DFT results

compound, symmetry, system, method, atomic volume [Å³/atom], experimental value
α-calcium nitride, -, spin-paired calculation, r²SCAN, 18.5, -
h-boron nitride, #194, -, r²SCAN+rVV10, 8.8, volume = 9.04 Å³/atom (diffraction)